When Y substituting for Hf in HfPtSe3Te (P3m1) (1 in 4) is calculated with PBE+D3(BJ), the cell parameter a is 3.848 Å, the unit-cell parameter c is 11.11 Å, the mean dopant–neighbour distance over the 6 closest atoms is 2.807 Å and the volume change per atom is 0.350 %.

We ran WC on the (001) surface plane of rock-salt SrTe (film 13.4 angstroms in thickness) and found that its calculated lowest direct band-gap energy E_dir is 1.826 eV. Experiment gives bulk SrTe (Fm-3m) a smallest direct gap of 3.6 eV (optical spectroscopy).

We ran SCAN on the (110) surface plane of CuAsN2 (I-42d) (film 4.8 angstroms in thickness) and found that its calculated energy band gap is 0.00 eV.

We ran DFT-r2SCAN on the (11-20) surface plane of Bi2SrO6 (P-31m) (film 5.6 angstroms in thickness) and found that its average distance from each atom to its closest neighbor is 2.077 Å, its z_max − z_min of the slab's atomic positions is 4.737 Å and its smallest interatomic separation is 1.947 Å.

When FeMnVTi (P4mm) is calculated with DFT-PBEsol, the cell parameter a is 2.871 Å, the unit-cell parameter c is 5.772 Å, the density ρ is 7.314 g/cm3, the average distance from each atom to its closest neighbor is 2.469 Å and the average distance between Fe and its 14 nearest neighbours is 2.661 Å.

When a neutral cobalt vacancy in CoF2 (P4_2/mnm) (in-plane strain: -1.6% biaxial, plane: (001), cell size: 24 atoms, μ_F at the F-rich limit) is calculated with DFT-PBEsol, the energy of formation is -4.38 eV.

When the (010) surface plane of ZrHfO4 (P2_1/m) (film 7.2 angstroms in thickness) is calculated with DFT-PBEsol, the calculated energy band gap is 3.60 eV.

When MoW3Se8 (Pmm2) is calculated with HSE06@PBE, the calculated largest energy gap near the Fermi level is 1.267 eV and the calculated highest occupied to lowest unoccupied eigenvalue gap is 1.267 eV.

We ran DFT-PBEsol on Y3SbP2 (Immm) and found that its density ρ is 5.165 g/cm3, its average distance from each atom to its closest neighbor is 2.813 Å, its cell parameter a is 4.042 Å, its b is 5.816 Å, its unit-cell parameter c is 12.32 Å and its average distance between Sb and its 6 nearest neighbours is 2.981 Å.

We ran DFT-PBEsol on substitutional gadolinium on the gallium site in α-Ga2O3 (R-3c) (on 1 of 16 sublattice sites) and found that its cell parameter a is 5.069 Å, its unit-cell parameter c is 13.52 Å, its mean dopant–neighbour distance over the 6 closest atoms is 2.252 Å and its volume change per atom is 3.012 %.

When a neutral silicon vacancy (site 3 of 7) in W4VGe3Si7 (Cm) (30-atom simulation cell, with respect to the elemental phases) is calculated with PET-MAD-S 1.6 (machine-learned potential), the energy of formation is 1.84 eV.

We ran HSE06+D3(BJ) on the (11-20) surface plane of B2AlAsSb2 (P3m1) (film 7.6 angstroms in thickness) and found that its IP is 5.30 eV.

We ran DFT-PBE on alpha-Rh2O3 and found that its cell parameter a is 5.176 Å and its unit-cell parameter c is 14.02 Å. In the lab, Rh2O3 (R-3c) shows a = 5.11, c = 13.83 Å (D5_1 type (corundum)).

When substitutional iodine on the tellurium site (site 2 of 3) in a sheet of Bi2Sb2Se3Te3 (on 1 of 6 sublattice sites) is calculated with DFT-PBE, the calculated largest energy gap near the Fermi level is 0.598 eV and the calculated highest occupied to lowest unoccupied eigenvalue gap is 0.000 eV.

We ran PBE+D3 on a sheet of AgCuF4 (P21/c) (1 layer) and found that its ΔE_f is -1.21 eV/atom.

When neutral hydrogen at an interstitial site in ZrN (P6_3/mmc) (cell size N_atoms = 36) is calculated with DFT (LDA), the DOS within ~0.4 eV of E_F is 0.258 states/eV per atom.